1. cubic U3SrCs4O12 (No. 229): DFT-r2SCAN mean atomic volume 18 Å³ per atom
2. monoclinic Pu2CaKBr8 (No. 10): r2SCAN+rVV10 mean atomic volume 35 Å³ per atom
3. Ba2SnSb2 (Immm): r2SCAN+rVV10 mean atomic volume 36 Å³ per atom
4. trigonal InCdYCl6 (No. 163): r2SCAN+rVV10 mean atomic volume 30 Å³ per atom
5. rhombohedral ZrCdBi2O6 (No. 146): DFT-r2SCAN mean atomic volume 15 Å³ per atom
6. ScHfAu2Ga2 (P-6m2): DFT-r2SCAN mean atomic volume 18 Å³ per atom
7. rhombohedral Cu3TeS3Br (No. 160): DFT-r2SCAN mean atomic volume 21 Å³ per atom
8. tetragonal Ru3Ti5 (No. 123): DFT-r2SCAN mean atomic volume 15 Å³ per atom
9. Sr7CaMn5Ti3O24 (Cm): r2SCAN+U mean atomic volume 11 Å³ per atom
10. triclinic C20H18CoN6O10 (No. 2): r2SCAN+rVV10 mean atomic volume 9 Å³ per atom
11. triclinic C12H14O16Zn3 (No. 2): r2SCAN+rVV10 mean atomic volume 9 Å³ per atom [lab value: volume 9.74 Å³/atom (298 K, diffraction)]
12. orthorhombic PtZr2Si2 (No. 71): DFT-r2SCAN mean atomic volume 17 Å³ per atom
13. triclinic C12H19Cl3O3Si2 (No. 2): r2SCAN+rVV10 mean atomic volume 10 Å³ per atom
14. tetragonal Ag2RbFrF5 (No. 123): DFT-r2SCAN mean atomic volume 19 Å³ per atom
15. monoclinic Al2Mg5 (No. 12): DFT-r2SCAN mean atomic volume 20 Å³ per atom
16. Rb2PaPu2Se6 (C2/m): r2SCAN+rVV10 mean atomic volume 34 Å³ per atom
17. hexagonal Ni3YSi2 (No. 191): DFT-r2SCAN mean atomic volume 14 Å³ per atom
18. Sc3PdPt2In3 (P-62m): DFT-r2SCAN mean atomic volume 19 Å³ per atom
19. Sr4SbS2 (Cmcm): r2SCAN+rVV10 mean atomic volume 32 Å³ per atom
20. monoclinic SnEuI4 (No. 10): r2SCAN+rVV10 mean atomic volume 42 Å³ per atom
21. orthorhombic CoEuAs2 (No. 63): DFT-r2SCAN mean atomic volume 19 Å³ per atom
22. rhombohedral Ga2Ir7Sr3 (No. 166): DFT-r2SCAN mean atomic volume 18 Å³ per atom
23. tetragonal Ca4GeSe5 (No. 79): r2SCAN+rVV10 mean atomic volume 25 Å³ per atom
24. tetragonal NbOCl3 (No. 136): r2SCAN+rVV10 mean atomic volume 23 Å³ per atom [lab value: volume 23.40 Å³/atom (diffraction)]